DFT results

Q: What does r²SCAN give for Ge4Si2Ti3 [C222]?
A: The volume is 15.2 Å³ per atom.

Q: What does SevenNet-l3i5 (machine-learned potential) give for Rb2Na2ThO4 [C2/m]?
A: The volume is 20.2 Å³ per atom.

Task: estimate the r²SCAN result for Ni3InSn2 [P6/mmm] (+3% biaxial strain in the (0001) plane).
Answer: volume 17.7 Å³ per atom

Q: What does r²SCAN give for Sr2Zn3Al4Si [P-4m2]?
A: The volume is 20.4 Å³ per atom.

Q: What does r2SCAN+D4 give for Ba3In2As3P [C2]?
A: The volume is 31.7 Å³ per atom.

Q: What does r²SCAN give for Pb2SSe2Sn2Te [Cm] (ε_[010] = +1.6%, uniaxial)?
A: The volume is 29.5 Å³ per atom.

Task: estimate the HSE06 result for F6KLiZr [P312].
Answer: volume 16.3 Å³ per atom

Q: What does rMS-RPBEl give for L12 AlCu3?
A: The volume is 12.2 Å³ per atom.

Task: estimate the LDA result for SSeTe2Zr2 [P3m1] (under 0.5 GPa).
Answer: volume 24.7 Å³ per atom

Task: estimate the PBEsol result for BaBrI [Pnma].
Answer: volume 35.7 Å³ per atom

Q: What does r2SCAN+SOC give for Ag2CuMg [I4/mmm] (-1.2% (110) biaxial strain)?
A: The volume is 15.8 Å³ per atom.

Q: What does r2SCAN+D3(BJ) give for InS2Se [P1]?
A: The volume is 26.0 Å³ per atom.

Task: estimate the HSE06 result for CaCu2SSe3Sn [Cm].
Answer: volume 25.2 Å³ per atom

Task: estimate the SCAN result for HfInIrMg [F-43m].
Answer: volume 17.6 Å³ per atom

Q: What does r2SCAN+rVV10 give for Ti3Sn [Cmcm]?
A: The volume is 17.7 Å³ per atom.

Q: What does PET-MAD-S 1.6 (machine-learned potential) give for BaN4Sn2Sr [I-4] (ε_[110] = -0.5%, uniaxial)?
A: The volume is 17.7 Å³ per atom.

Task: estimate the SG4 result for Ge2N2S [I4/mmm].
Answer: volume 15.7 Å³ per atom

Q: What does SevenNet-0 (machine-learned potential) give for BaCaF6Sr [Imm2]?
A: The volume is 17.1 Å³ per atom.

Q: What does r²SCAN give for HgZn4Te5 [I-4m2] (at 4 GPa)?
A: The volume is 27.8 Å³ per atom.

Task: estimate the MS-PBEl result for AsPdTi [P-62m].
Answer: volume 15.6 Å³ per atom

Q: What does PBEsol give for NbMoCN [P-6m2]?
A: The volume is 10.5 Å³ per atom.

Q: What does r²SCAN give for Co5Fe [P-62m]?
A: The volume is 10.9 Å³ per atom.

Task: estimate the vdW-DF3-opt1 result for Ba2O6SnZr [Fm-3m].
Answer: volume 14.3 Å³ per atom

Q: What does HSE06 give for Cu2PS4 [I-42m] (remark: doubtful: it relaxed to a cell whose proportions differ from the given one's by over 8%)?
A: The volume is 20.0 Å³ per atom.

Q: What does HSE06 give for Si2Y [C2/m]?
A: The volume is 21.7 Å³ per atom.
Measurements on Si2Y (P6/mmm) find a volume of 17.53 Å³/atom (diffraction).

Q: What does HSE06 give for AuCoNa2O4 [Cm] (-0.75% (100) biaxial strain)?
A: The volume is 14.1 Å³ per atom.

Q: What does PET-MAD-S 1.6 (machine-learned potential) give for As4OsRu [P2/m]?
A: The volume is 17.1 Å³ per atom.

Q: What does optB88-vdW give for ordered Hg0.8Zn0.2S [I-4m2]?
A: The volume is 25.4 Å³ per atom.

Task: estimate the r²SCAN result for ordered CdSe0.2Te0.8 [R3m] (-2% (0001) biaxial strain).
Answer: volume 33.1 Å³ per atom

Task: estimate the HISS result for Cd2GaLiO4 [I-42m].
Answer: volume 13.4 Å³ per atom

Task: estimate the rVV10 result for S2Se3TeTi3 [P3m1].
Answer: volume 22.4 Å³ per atom

Q: What does WC give for Ca2Li3 [P-3m1]?
A: The volume is 29.1 Å³ per atom.